barium strontium tin oxide (Ba₂SrSn₃O₉) in #123 | DFT (r2SCAN) | crystal density 6.863 g/cm3 | mean NN distance 2.219 Å | unit cell dimension a 4.113 Å | c lattice constant 12.34 Å | average Sn-site bond length (6 nearest neighbors) 2.056 Å
TiSiAs2O in Cm | SevenNet-0 (machine-learned potential) (remark: doubtful: it relaxed to a cell whose proportions differ from the given one's by over 8%) | maximum zone-centre vibrational frequency of the computational cell 737.8 cm⁻¹
BaReBi2 in I-4m2 | SevenNet-l3i5 (machine-learned potential) (remark: without LO-TO splitting) | maximum zone-center phonon frequency (no LO-TO splitting) 155 cm⁻¹
TiSiC2 in P3m1, at 3 GPa | DFT (LDA) | electron band mass 0.89 m_e
tin silicide (SnSi₂) in #225, at 3 GPa | PW91 | DOS near EF (about ±0.2 eV) 0.558 states/eV per atom | mean magnitude of the group velocity on the Fermi surface 11.45 10⁵ m/s
alpha-cesium lead chloride, at 2 GPa | r²SCAN+rVV10 | theoretical Eg 2.2 eV
niobium nitride (Nb₃N₅) in #63, +1.2% uniaxial strain along [100] | vdW-DF-C09 | theoretical Eg 0.6 eV
ordered Ta₀.₅Nb₀.₅W in #12, C2/m order with 67% unlike pairs | SCAN (remark: doubtful: it includes the strain energy of another functional's geometry) | formation energy per atom 0.0 eV/atom
CuAu-ordered Ga₀.₅Al₀.₅N | DFT (PBE) | relative energy E_rel (reference: Pmn21 structure) 9.46 meV/atom
PtCuAl intermetallic in #156 | DFT (PBE) | in-plane ρ0 × λ (⊥ c) 8.665 10⁻¹⁶ Ω m² | ρλ along the c-axis 8.114 10⁻¹⁶ Ω m²
In₂GeSiO₇ in #8 | SevenNet-l3i5+D3(BJ) (machine-learned potential) | formation energy per atom -2.0 eV/atom
MgS (magnesium sulfide) in #186, +2% biaxial strain in the (0001) plane, other dimensions held | DFT (LDA) | electron band mass 0.24 m_e
ordered GaSe₀.₅S₀.₅, 2D sheet, +2% biaxial strain in its plane | vdW-DF-cx (remark: doubtful) | IP 5.9 eV
tin copper oxide (Sn₅Cu₃O₈) in #99 | rev-vdW-DF2 | mean atomic volume 17 Å³/atom
Cd₃STe₂ in #156 | Stillinger-Weber (force field) | mean atomic volume 31 Å³/atom
TaCo₂ intermetallic in #227 | DFT (PBE) | DOS near EF (about ±0.2 eV) 1.422 states/eV per atom | DOS spin polarization near EF -13.42 % | highest spin moment of any atom 0.247 μ_B
D023 zirconium trialuminide, at 5 GPa | PET-OMAD-S (machine-learned potential) | mean atomic volume 16 Å³/atom [observed: ZrAl3 (I4/mmm) at ambient pressure: volume 17.34 Å³/atom (diffraction)]
L10 FeNi in #123 | DFT (LDA) | net spin moment 1.5 μ_B/atom [observed: FeNi (alloy, Fm-3m): saturation moment per atom 1.64 μB (magnetic induction)]
ZrGeSiS₆ in #3 | DFT (LDA) (remark: doubtful: it relaxed to a cell whose proportions differ from the given one's by over 8%) | mean atomic volume 30 Å³/atom
HfTa3Si4 in Pm | DFT (PBE) (remark: doubtful: it includes the strain energy of another functional's geometry) | formation energy per atom -0.5 eV/atom
AlBN₂ in #156, at 10 GPa | HSE06@PBE | theoretical Eg 5.3 eV
KCdCl₃ (potassium cadmium trichloride) in #221 | LAK | mean atomic volume 29 Å³/atom
KAgBr2 in P-3m1, +0.75% biaxial strain in the (0001) plane | DFT (PBEsol) | static dielectric constant ε0 8
ordered CdS₀.₈Se₀.₂ in #44, +2.4% uniaxial strain along [001], other dimensions held | DFT (PBEsol) | electron band mass 0.09 m_e